First-principles data

crystal & symmetry & system & theory & remark & result & observed \\
\hline
InGaAlSb$_{3}$ & P3m1, no. 156 & - & r2SCAN & - & enthalpy of formation -0.2 eV/atom & - \\
Bi$_{2}$O$_{2}$Te & I4/mmm, no. 139 & - & LAK & doubtful: the gap is so narrow that the bands may be crossed or inverted & computed lowest direct bandgap 1.320 eV & - \\
KBr & Pm-3m & - & HSE06@PBE & - & computed lowest direct bandgap 5.415 eV & KBr (Fm-3m): band gap 7.4 eV \\
Cd3SeTe2 & Imm2 & +1.2% shear strain between [010] and [100] & PBEsol & - & computed electronic band gap 0.5 eV & - \\
wurtzite BeO & P6$_{3}$mc, no. 186 & +2.4% biaxial strain in the (0001) plane & PBE & - & total (electronic + ionic) dielectric constant 8 & unstrained BeO (wurtzite, P63mc): static permittivity 6.5 (293 K, at 1 MHz) \\
InGa$_{3}$As$_{4}$ & P$\bar{4}$m2, no. 115 & - & GW (G0W0@PBE) & - & computed electronic band gap 0.8 eV & In0.25Ga0.75As (alloy, F-43m): band gap 1.18 eV (film, strained on GaAs, optical measurement) \\
WPb$_{2}$ & P6$_{4}$22, no. 181 & - & PBE & - & bulk modulus 92 GPa & - \\
HfTi5C3N3 & Cm & +2.4% biaxial strain in the (100) plane & r2SCAN & - & volume per atom 11 Å^3/atom & - \\
Mn$_{2}$IrCo & C2/m, no. 12 & +1% biaxial strain in the (001) plane & PET-OMat-S (machine-learned potential) & not the ground state & total energy per atom referenced to zero strain 1.768 meV/atom; average in-plane normal stress (+ tensile, − compressive) 1.993 GPa & - \\
aphthitalite (K$_{3}$NaS$_{2}$O$_{8}$) & - & at 7.5 GPa & PBEsol & - & electron effective mass 0.52 m0 & - \\
BVO$_{4}$ & I$\bar{4}$, no. 82 & at 6 GPa & HSE06 & - & computed electronic band gap 4.4 eV & - \\
CdRh$_{2}$O$_{4}$ & Fd$\bar{3}$m, no. 227 & on the lattice of ZnRh2O4 & PBE & without LO-TO splitting & maximum zone-center phonon frequency (no LO-TO splitting) 674 cm⁻¹ & - \\